DFT results

Cu2HgO4 (P-1) was studied in HSE06, where its calculated band gap equals 1.52 eV.
Within r2SCAN+rVV10, ordered Ga₀.₅Al₀.₅AsO₄ (P1̄, triclinic) is found to have a formation energy of -1.97 eV per atom.
LaTa6Mo2C8 (P-1) was studied in r²SCAN, where its bulk modulus equals 191 GPa.
Within r²SCAN, LiY₆Mg₂₂ (R3m, rhombohedral) is found to have a formation energy of -0.07 eV per atom.
Within r²SCAN, RbTaCO (P4/nmm, tetragonal) is found to have a formation energy of -1.38 eV per atom.
Within r²SCAN, the (010) surface of BaCuGa (C2/m) is found to have a work function of 1.92 eV.
The (0001) surface of Sc2Hf3Ir3Cu2Sn2Sb3 (P3m1) (another cut) was studied in r²SCAN, where its surface energy equals 1.50 J/m².
Within r²SCAN, Nb₃Ni₂Si (Fd3̄m, cubic) is found to have a volume of 14.4 Å³ per atom.
HgBe₂Te₃ (Cc, monoclinic) was studied in DD-r2SCANH with spin-orbit coupling, where its excess of the least direct gap over the band gap by DD-r2SCANH equals 0.21 eV.
Within r2SCAN+rVV10, Al2GeSe4 (R-3m) is found to have a volume of 24.6 Å³ per atom.
K₄Ba₈SbAs₃O₄ (Pm, monoclinic) was studied in r2SCAN+rVV10, where its volume equals 28.8 Å³ per atom.
CsTi30Ga9C18O6 (P-62m) was studied in r²SCAN, where its magnetic moment equals 0.00 μB per atom.
Within r2SCAN+rVV10, PbBi4S7 (P-3m1) is found to have a magnetic moment of 0.00 μB per atom.
A (111)-oriented surface of Cr3Si-type Mo₃Pt was studied in r²SCAN, where its work function equals 4.32 eV.
α-quartz-type GaAsO₄ (P3₁21, trigonal) was studied in r²SCAN, where its volume equals 13.8 Å³ per atom. Experimentally, it has a volume of 13.63 Å³/atom (293 K, diffraction).
Within HSE06, ordered Hf₀.₅Ti₀.₅O₂ (C2/m, monoclinic) is found to have a calculated least direct gap of 4.60 eV.